DFT results

Rb<sub>3</sub>Gd<sub>2</sub>O<sub>5</sub> (space group P2/m) was studied in DFT (r2SCAN), where its density equals 4.90 g/cm³, its energy above competing phases equals 71 meV/atom and its cohesive energy equals 4.89 eV/atom.
K<sub>3</sub>NaO<sub>2</sub> (space group Ibam) was studied in hybrid DFT (HSE06), where its calculated least direct gap equals 3.14 eV and its density equals 2.41 g/cm³.
Within HSEsol, CuCdBS<sub>3</sub> (space group Cc) is found to have a calculated least direct gap of 2.72 eV and a density of 4.69 g/cm³.
Within hybrid DFT (HSE06), Ra<sub>2</sub>AcTaO<sub>6</sub> (space group I4/m) is found to have a calculated band gap of 5.0 eV.
Within r²SCAN+U, HgBeCrF<sub>4</sub> (space group P4/n) is found to have a density of 4.74 g/cm³ and an energy above competing phases of 51 meV/atom.
KNa<sub>2</sub>NiO<sub>2</sub> (space group I4/mmm) was studied in DFT (r2SCAN), where its calculated band gap equals 0.8 eV.
SrRh<sub>3</sub>Ga<sub>2</sub> (space group P6/mmm) was studied in DFT (PBEsol), where its energy of formation equals -0.6 eV/atom.
LuNiGa (space group Imm2) was studied in DFT (r2SCAN), where its volume equals 17 Å³/atom.
δ-AuSn (space group P6<sub>3</sub>/mmc) was studied in DFT (r2SCAN), where its energy of formation equals -0.1 eV/atom. Experimentally, AuSn (P63/mmc) has a formation enthalpy of -30.5 kJ/mol (at 273 K, by metal solution calorimetry).
NaOH (space group Pnma) was studied in DFT (PBE), where its shear modulus equals 4.8 GPa and its Young's modulus equals 13 GPa.
BaCuO<sub>2</sub> (space group Cmcm) was studied in PBE+D3, where its largest atomic moment equals 0.50 μB, its magnetisation equals 0.00 T and its lead of parallel spins over the best other order equals -11 meV per magnetic atom.
FeOs<sub>3</sub> (space group P6<sub>3</sub>/mmc) was studied in DFT (r2SCAN), where its net moment equals 0.0 μB/atom.
Within DFT (PBE), RbAgTe (space group P4/nmm) is found to have a volume of 34 Å³/atom.
Within r²SCAN+rVV10, Ra<sub>2</sub>HgBi<sub>2</sub> (space group Cmc2<sub>1</sub>) is found to have an energy of formation of -0.8 eV/atom.
La<sub>3</sub>TaAs<sub>5</sub> (space group P6<sub>3</sub>/mcm) was studied in DFT (r2SCAN), where its energy of formation equals -1.3 eV/atom.
CrV<sub>2</sub>O<sub>4</sub> (space group P4<sub>1</sub>22) was studied in r²SCAN+U, where its volume equals 11 Å³/atom.